First-principles data

BiLa<sub>6</sub>S<sub>12</sub> in R-3, #148 | HSE06 | cell volume per atom 27.5 Å3/atom
RuW in Pm-3m, #221, same cell size and shape as TiRu | LDA | computed energy gap 0.00 eV [lab value: unstrained RuW (phase not stated): band gap = 0 eV (a metal, no gap)]
VCo<sub>2</sub>Si<sub>2</sub> in I4/mmm, #139 | vdW-DF3-opt2 | DOS within ~0.2 eV of E<sub>F</sub> 0.711 states/eV per atom
InB<sub>2</sub>P<sub>2</sub>Sb in P3m1, #156 | WC | DOS within ~0.2 eV of E<sub>F</sub> 0.141 states/eV per atom
InTe in R-3m, #166, (0001) in-plane biaxial strain of -0.8% | r²SCAN+D3(BJ) | ε<sub>⊥</sub> (normal to the (0001) plane) 0.546 %
AuNb<sub>2</sub> in P4/nmm, #129 | PBEsol | electrical resistivity at 300 K 29.2 μΩ cm
NiSr<sub>2</sub>Ge in R3m, #160 | r2SCAN | phonon-limited basal-plane resistivity at 300 K 39.02 μΩ cm | phonon-limited electrical resistivity ρ<sub>c</sub> at 300 K 388.5 μΩ cm | λ 0.533 | electron MFP at 300 K 5.455 nm
HfHgO<sub>3</sub> in R-3c, #167 | PBEsol | computed energy gap 1.44 eV
MgBaO<sub>2</sub> in P3<sub>1</sub>21, #152 | PBEsol0 | cell volume per atom 16.5 Å3/atom
MoSi2-type Zr2Pd in I4/mmm | BEEF-vdW | softest optical mode frequency at q = 0 (negative if unstable) 118.4 cm^-1
SnCu<sub>4</sub>Ni in F-43m, #216, same cell size and shape as AuCu<sub>4</sub>Sn | HSEsol | computed energy gap 0.00 eV
Na2LiInBr2Cl4 in P1 | r2SCAN (remark: doubtful) | directionally averaged hole effective mass (harmonic mean) 4.499 m_e
K<sub>3</sub>H<sub>2</sub>F in I4/mmm, #139 | r2SCAN | CBM effective mass 1.23 m_e
Co<sub>3</sub>WTi<sub>4</sub> in P4/mmm, #123 | PBEsol | softest optical mode frequency at q = 0 (negative if unstable) 68.63 cm^-1
InHf<sub>3</sub> in Pm-3n, #223 | PET-OMAD-S (machine-learned potential) (remark: without LO-TO splitting) | maximum zone-center phonon frequency (no LO-TO splitting) 185 cm^-1
Mg<sub>2</sub>SiGeAs<sub>4</sub> in I-4, #82 | PBEsol | bulk modulus K 60 GPa
TiRhZn in P4mm | r2SCAN | (ρλ)_c 267.4 10⁻¹⁶ Ω m²
SnSe<sub>2</sub> in I-42d, #122, under uniaxial strain of -3% in the [110] direction | PBEsol (remark: doubtful: it relaxed to a cell whose proportions differ from the given one's by over 8%) | cell volume per atom 29.6 Å3/atom [lab value: unstrained SnSe2 (P-3m1): volume = 25.64 Å³/atom (diffraction)]
Ca<sub>4</sub>SiGe in R-3m, #166 | PET-OMAD-S (machine-learned potential) | bulk modulus K 38 GPa
TcKRb<sub>2</sub>O<sub>4</sub> in I-4, #82, P = 7.5 GPa | PBEsol | softest optical mode frequency at q = 0 (negative if unstable) 81.63 cm^-1
B1 CaO, (110) in-plane biaxial strain of -1% | r2SCAN (remark: without LO-TO splitting) | maximum zone-center phonon frequency (no LO-TO splitting) 316 cm^-1 [lab value: unstrained CaO (Fm-3m): highest zone-centre phonon = 295 cm⁻¹ (infrared dielectric response)]
MgRbSbI<sub>6</sub> in P312, #149, P = 8 GPa | HSE06 (remark: without LO-TO splitting) | maximum zone-center phonon frequency (no LO-TO splitting) 280 cm^-1
AsGa3N4 in R3m | r2SCAN | formation energy -0.12 eV/atom
TaNb<sub>2</sub>HfC<sub>4</sub> in Pmmm, #47, same cell size and shape as TiNb<sub>2</sub>TaC<sub>4</sub> | PBEsol | electrical resistivity at 300 K 15.9 μΩ cm